DFT results

mTASK gives Ag₂SiSe₃ (P2₁/c, no. 14) (cell parameters taken from Ag₂SiS₃) a calculated direct gap E_g,dir of 2.057 eV.
Experiment gives ZrV2 (Fd-3m) a volume of 17.23 Å³/atom (diffraction). DFT-r2SCAN predicts that ZrV₂ (I4/mmm, no. 139) has an average volume per atom of 16.6 A^3/atom.
PET-OMAD-S (machine-learned potential) gives Mn (manganese metal) (R-3m, no. 166) (-2% equibiaxial strain in (0001)) (remark: without LO-TO splitting) a highest-frequency Γ mode without LO–TO splitting of 288 cm-1.
PBEsol+SOC predicts that SrAgRhH₆ (F-43m, no. 216) has a calculated direct gap E_g,dir of 3.041 eV.
DFT-PBEsol predicts that ordered LiTlS₀.₅Te₁.₅ (C2, no. 5) has an average volume per atom of 30.4 A^3/atom.
DFT-PBEsol gives YCu₃Zn₂ (Cmmm, no. 65) a ρ(300 K) of 14.4 μΩ-cm.
Measurements on unstrained V2O3 (monoclinic, antiferromagnetic insulator, C2/c) find a band gap of 0.75 eV (single crystal, optical conductivity). DFT-HSE06 predicts that corundum vanadium trioxide (-3% equibiaxial strain in (10-10)) (remark: doubtful) has a calculated VBM–CBM gap of 1.22 eV.
HSE12 gives GaNbO₄ (gallium orthoniobate) (I-4, no. 82) a calculated direct gap E_g,dir of 7.026 eV.
MACE-MPA-0 (machine-learned potential) gives ScAl₂N₃ (P-6m2, no. 187) (+0.75% uniaxial deformation along [1-100]) an energy difference ΔE with respect to the unstrained lattice of 0.329 meV atom⁻¹ and a tension-positive uniaxial stress of 1.274 GPa.
DFT-r2SCAN gives Na₄ZnP₂ (R-3m, no. 166) a ΔH_f of -0.51 eV atom⁻¹.
PET-OMat-S (machine-learned potential) gives Nb₂RuAg (P4/mmm, no. 123) (cell parameters taken from Nb₂RuNi) (remark: without LO-TO splitting) a highest-frequency Γ mode without LO–TO splitting of 278 cm-1.
HSE06+D3(BJ) gives C₂HgN₂ (I-42d, no. 122) (pressure: 1.5 GPa) a calculated VBM–CBM gap of 6.02 eV.